According to DFT (PBEsol), the Nb-Co-Mo compound NbCo2Mo (P4mm) has a mass density of 9.593 g/cm³, a ⟨dNN⟩ of 2.490 angstrom, a cell parameter a of 3.088 angstrom, a c lattice constant of 5.569 angstrom and a Co-site bond distance averaged over the first neighbor shell of 2.662 angstrom.
At the DFT (PBEsol) level, Ga4SiO8 (C2/m) shows a mass density of 5.268 g/cm³, a ⟨dNN⟩ of 1.825 angstrom, a cell parameter a of 12.32 angstrom, a cell length b of 2.953 angstrom, a c lattice constant of 9.322 angstrom and an interaxial angle β in the conventional cell of 126.0 deg.
Experiment gives Gd2O3 (Ia-3) a density of 7.407 g/cm³ (291 K, pycnometry). According to DFT (PBE), Gd2O3 (P6/mmm) has a mass density of 6.073 g/cm³, a ⟨dNN⟩ of 2.342 angstrom, a cell parameter a of 6.064 angstrom, a c lattice constant of 3.113 angstrom and an average distance from the Gd site to its 6 nearest neighbors of 2.342 angstrom.
According to DFT (PBEsol), RbCaHfNbO6 (F-43m) has a mass density of 6.161 g/cm³, a ⟨dNN⟩ of 2.167 angstrom, a cell parameter a of 8.100 angstrom and an average distance from the Rb site to its 12 nearest neighbors of 2.864 angstrom.
At the DFT (PBE) level, TaNbV2O10 (Pm) (at 5 GPa) shows a mass density of 4.658 g/cm³, a ⟨dNN⟩ of 1.784 angstrom, a shortest bond length from Ta to its first coordination sphere of 1.831 angstrom, a maximum first-shell bond length around tantalum of 1.908 angstrom and a dilatation ΔV/V of -15.33 %.
At the DFT (r2SCAN) level, MgB2Ge2 (Pnnm) shows a mass density of 4.093 g/cm³, a ⟨dNN⟩ of 2.113 angstrom, a cell parameter a of 5.955 angstrom, a cell length b of 7.420 angstrom, a c lattice constant of 3.511 angstrom and an average distance from the Ge site to its 3 nearest neighbors of 2.032 angstrom.
According to DFT (PBEsol), AlGaN2 (Pmc21) has a mass density of 4.745 g/cm³, a ⟨dNN⟩ of 1.905 angstrom, a cell parameter a of 3.148 angstrom, a cell length b of 5.441 angstrom, a c lattice constant of 5.097 angstrom and an average distance from the Al site to its 4 nearest neighbors of 1.894 angstrom.
Measurements on BaCl2 (Pnma) find a density of 3.86 g/cm³ (anhydrous) and a = 7.865, b = 4.731, c = 9.421 Å (quoted from Brackett et al., on the paper's own axes). At the DFT (PBEsol) level, orthorhombic barium dichloride (Pnma) shows a mass density of 4.049 g/cm³, a ⟨dNN⟩ of 3.089 angstrom, a cell parameter a of 7.782 angstrom, a cell length b of 4.687 angstrom, a c lattice constant of 9.366 angstrom and an average distance from the Ba site to its 7 nearest neighbors of 3.125 angstrom.
At the DFT (PBE) level, silver indium gallium sulfide (Ag2InGaS4) (Ama2) shows a mass density of 4.587 g/cm³, a ⟨dNN⟩ of 2.392 angstrom, a cell parameter a of 8.116 angstrom, a cell length b of 8.225 angstrom, a c lattice constant of 11.46 angstrom and an average distance from the S site to its 4 nearest neighbors of 2.499 angstrom.
According to PBE+D3(BJ), WTaS3Se (Cm) has a mass density of 8.091 g/cm³, a ⟨dNN⟩ of 2.443 angstrom, a cell parameter a of 24.04 angstrom, a cell length b of 3.265 angstrom, a c lattice constant of 5.665 angstrom and an interaxial angle β in the conventional cell of 94.59 deg.
At the PBE+D3(BJ) level, Al4Te2SeS (Cm) shows a mass density of 3.688 g/cm³, a ⟨dNN⟩ of 2.460 angstrom, a cell parameter a of 16.73 angstrom, a cell length b of 3.867 angstrom, a c lattice constant of 6.618 angstrom and an interaxial angle β in the conventional cell of 94.01 deg.
At the DFT (PBE) level, PbSiGe2 (F-43m) shows a mass density of 5.790 g/cm³, a ⟨dNN⟩ of 2.538 angstrom and a cell parameter a of 12.04 angstrom.